DFT (LDA) gives Ga2AlAs3 (P3m1) a calculated bandgap of 0.8 eV.
PBE+D3(BJ) predicts that ordered Si2.75Ge0.25N4 (P1, triclinic) has a calculated bandgap of 4.5 eV.
DFT-r2SCAN predicts that Pb2HfTiO6 (Amm2) has a V/N of 14 Å³ per atom.
DFT-PBE gives CuBiS2 (Pnma) (+3.6% biaxial strain in the (001) plane, other dimensions held) a calculated E_g (direct) of 0.538 eV. When unstrained CuBiS2 (Pnma) is measured, the band gap is 1.65 eV.
DFT-PBEsol gives a sheet of NiClI (+0.5% biaxial strain in its plane) (remark: doubtful) a valence band maximum below the vacuum level of 5.9 eV.
DFT-r2SCAN predicts that TiPtSi (Pnma, orthorhombic) (+1.2% isotropic strain within the (100) plane) has an a of 6.286 Å, a unit cell dimension b of 3.842 Å, a c lattice constant of 7.437 Å, a ρ of 10.02 g cm⁻³, a nearest-neighbor distance averaged over all atoms of 2.487 Å and a minimum first-shell distance around Ti of 2.648 Å. In the lab, TiPtSi (Pnma) shows a = 6.336, b = 3.802, c = 7.337 Å (powder XRD, on the paper's own axes).
DFT-HSE06 gives cadmium thiogermanate (Cc, monoclinic) a calculated E_g (direct) of 2.513 eV. As measured, Cd4GeS6 (Cc) has a band gap of 2.49 eV (single crystal, direct, photocurrent quantum yield spectra).
PET-OMat-S (machine-learned potential) predicts that Hf2TiVN4 (P4mm) (-3.6% uniaxial strain along [100], other dimensions held) has an E_strained − E_unstrained of 20.77 meV/atom and a σ_uniaxial (tensile > 0) of -17.88 GPa.